Computed values

## F6HgRh (space group #148)
PET-OMat-S (machine-learned potential) results
volume: 15 Å^3/atom

## AsCdPSi (space group #24)
PET-MAD-S 1.6 (machine-learned potential) results
volume: 23 Å^3/atom

## Cs2Se4TlV (space group #121)
r²SCAN results
remark: without LO-TO splitting
top zone-centre optical mode: 380 cm-1

## Al5CuTa2 (space group #123), same cell size and shape as Mo2CuAl5
HSE results
near-Fermi-level density of states (DOS, window half-width ≈ 0.2 eV): 0.364 states/eV per atom

## Rb4HI3 (space group Cmmm)
MACE-MPA-0 (machine-learned potential) results
E_f: -1.2 eV/atom

## Nb3Ta2W (space group #8)
GGA-PBEsol results
bulk modulus B0: 208 GPa

## K2SrOsO6 (space group Fm-3m)
GGA-PBEsol results
polycrystalline longitudinal sound velocity: 5.061 km s⁻¹
polycrystalline shear wave velocity: 2.604 km s⁻¹
Debye temperature from elastic constants: 348.1 K

## Ga3Hf2N3Zr4 (space group #1)
r2SCAN+SOC results
near-Fermi-level density of states (DOS, window half-width ≈ 0.4 eV): 0.354 states/eV per atom
mixing energy relative to Hf2GaN and Zr2GaN in the R3m structure: -0.747 meV atom⁻¹

## GeSi2 (space group #74), +0.5% axial strain in the [010] direction
HSE results
calculated smallest direct gap: 1.533 eV

## Cu3Te2 (space group #155), same cell size and shape as Pd3Te2
r²SCAN results
near-Fermi-level density of states (DOS, window half-width ≈ 0.2 eV): 0.779 states/eV per atom
isotropically averaged Drude plasma energy: 2.975 eV
in-plane Drude plasma frequency: 2.657 eV
Drude plasma energy ħω_p along the c axis: 3.527 eV
orientation-averaged ρλ product: 16.50 10⁻¹⁶ Ω m²
ρ0λ within the basal plane: 19.51 10⁻¹⁶ Ω m²

## AlAsB3P3 (space group #6)
LDA results
minimum optical phonon frequency ω_min at the Γ point (imaginary modes negative): 68.08 cm-1

## Ca4Bi6O13 (space group Amm2)
HSE results
calculated smallest direct gap: 2.987 eV
lab value: band gap 2.82 eV (powder, diffuse reflectance)

## Ba2STe3 (space group #1)
GGA-PBEsol results
bulk modulus B0: 30 GPa

## Ni2PtSc3 (space group #123)
r²SCAN results
E_f: -0.8 eV/atom

## CdCu6In (space group P-6m2)
PET-OMAD-S (machine-learned potential) results
E_f: 0.0 eV/atom

## Hf2Ru (space group P4/mmm)
AM05 results
near-Fermi-level density of states (DOS, window half-width ≈ 0.2 eV): 0.721 states/eV per atom